First-principles data

Crystal; Space group; System; Method; Calculated band-gap energy [eV]; expt.
Ag2GeS3; Imm2; (100) surface, 7.6 Å film; WC; 1.41; bulk Ag2GeS3 (Cmc21): band gap = 1.98 eV (optical absorption edge)